When ZrSiC2 (P63mc) (+2.4% biaxial strain in the (0001) plane, other dimensions held) is calculated with HSEsol, the calculated VBM–CBM gap is 1.60 eV. When Sn2WSiO8 (R3m) (at 2 GPa) is calculated with HSEsol, the calculated VBM–CBM gap is 3.06 eV. We ran HSE06@PBE on sodium silver palladium hydride (NaAgPdH4) (#119) and found that its calculated VBM–CBM gap is 0.97 eV. We ran HSE06@PBE on KRbGe2O3 (#166) and found that its calculated VBM–CBM gap is 1.96 eV. We ran PBE on the Mn-Fe-Ni compound MnFe2Ni2 (#123) ([001] axis strained uniaxially by -1.5%) (remark: doubtful) and found that its calculated VBM–CBM gap is 0.00 eV. When ZnSc2PbO6 (P-6m2) (on the lattice of ZnIn2PbO6) is calculated with PBE+U (remark: doubtful: the gap is so narrow that the bands may be crossed or inverted), the calculated VBM–CBM gap is 0.13 eV. We ran HSE06@PBE on ordered In0.25Ga0.25Al0.5N (#82) (at 5 gigapascals) and found that its calculated VBM–CBM gap is 3.48 eV. When Ga3Al3P5As (P3m1) (+1% biaxial strain in the (0001) plane, other dimensions held) is calculated with RPBE, the calculated VBM–CBM gap is 1.24 eV. We ran LAK on cubic perovskite lead metastannate and found that its calculated VBM–CBM gap is 2.38 eV. In the lab, PbSnO3 (Fd-3m) shows a band gap of 2.8 eV (powder, UV-vis diffuse reflectance). We ran r2SCANh on ordered Ge0.25Si0.75 (#164) and found that its calculated VBM–CBM gap is 1.05 eV. When MgHfO3 (Cmce) is calculated with PBE0@PBE, the calculated VBM–CBM gap is 5.75 eV. When Ti2SiTe6 (#12) is calculated with rev-vdW-DF2, the calculated VBM–CBM gap is 0.00 eV. We ran PW91 on SiO2 (P6222) and found that its calculated VBM–CBM gap is 5.53 eV. In the lab, SiO2 (phase not stated) shows a band gap of 9.0 eV (indirect). We ran r2SCAN+rVV10 on baddeleyite-type NbNO (#14) ((001)-plane biaxial strain: -1.5%) and found that its calculated VBM–CBM gap is 1.91 eV. Experimentally, NbNO (P21/c) has a band gap of 2.1 eV (film). We ran LDA on beryllium magnesium oxide (BeMg3O4) (#156) and found that its calculated VBM–CBM gap is 3.91 eV. When ZrCl4 (zirconium chloride) (#15) is calculated with PBE+D3(BJ), the calculated VBM–CBM gap is 3.47 eV. We ran PBE+D4 on ordered Ga0.8Al0.2As0.2P0.2Sb0.6 (#8) ([001] axis strained uniaxially by +3%) and found that its calculated VBM–CBM gap is 0.00 eV. When ordered Ba0.5Sr0.5Sb2O6 (#10) ([100] axis strained uniaxially by +0.75%) is calculated with HSE06@PBE, the calculated VBM–CBM gap is 4.61 eV. When A-type Lu2O3 (P-3m1) is calculated with AM05, the calculated VBM–CBM gap is 4.03 eV. In experiments on Lu2O3 (Ia-3), the band gap is 5.5 eV. We ran AM05 on copper gallium scandium oxide (Cu2GaScO4) (#164) (at the lattice parameters of Cu2GaAlO4) and found that its calculated VBM–CBM gap is 1.43 eV. When Lu2YSc3O9 (P3m1) is calculated with LDA, the calculated VBM–CBM gap is 3.28 eV. We ran HSE06 on LuScB2S6 (#148) and found that its calculated VBM–CBM gap is 2.75 eV. We ran LDA on Sn3SSe2 (P-3m1) (on the lattice of Ge3SSe2) and found that its calculated VBM–CBM gap is 0.00 eV. When indium aluminum oxide (InAlO3) (#9) is calculated with PBE, the calculated VBM–CBM gap is 2.27 eV.